DFT results

formula & symmetry & method & MLIP atomic volume at room temperature with phonon contributions [Å3/atom] & lab value \\
\hline
monoclinic silver diphosphide (AgP2) & P21/c & a learned potential, at 300 K with vibrations, on a structure that the potential relaxed and DFT didn't & 18.70 & volume 18.76 Å³/atom (diffraction) \\
hexagonal LaCeTeF4 & P63mc & a learned potential, at 300 K with vibrations, on a structure that the potential relaxed and DFT didn't & 17.65 & - \\
CsCl-type HfOs & - & a learned potential, at 300 K with vibrations, on a structure that the potential relaxed and DFT didn't & 17.12 & volume 16.99 Å³/atom (diffraction) \\
rhombohedral B2SeS & R-3m & a learned potential, at 300 K with vibrations, on a structure that the potential relaxed and DFT didn't & 15.03 & - \\
CaY2Te4 & C2/m & a learned potential, at 300 K with vibrations, on a structure that the potential relaxed and DFT didn't & 34.23 & - \\
MgHgTe2 & I-42d & a learned potential, at 300 K with vibrations, on a structure that the potential relaxed and DFT didn't & 33.42 & - \\
Ba2VSi2O7Br & P4bm & a learned potential, at 300 K with vibrations, on a structure that the potential relaxed and DFT didn't & 15.36 & - \\
Sm2WSiO8 & I-4m2 & a learned potential, at 300 K with vibrations, on a structure that the potential relaxed and DFT didn't & 13.95 & - \\
monoclinic Ba2TiOF6 & Cc & a learned potential, at 300 K with vibrations, on a structure that the potential relaxed and DFT didn't & 15.40 & volume 15.49 Å³/atom (diffraction) \\
cubic GdMgAg2 & Fm-3m & a learned potential, at 300 K with vibrations, on a structure that the potential relaxed and DFT didn't & 21.51 & - \\
cubic Cs2NaCeF6 & Fm-3m & a learned potential, at 300 K with vibrations, on a structure that the potential relaxed and DFT didn't & 19.79 & - \\
NaIn5Se5S3 & R3m & a learned potential, at 300 K with vibrations, on a structure that the potential relaxed and DFT didn't & 25.28 & - \\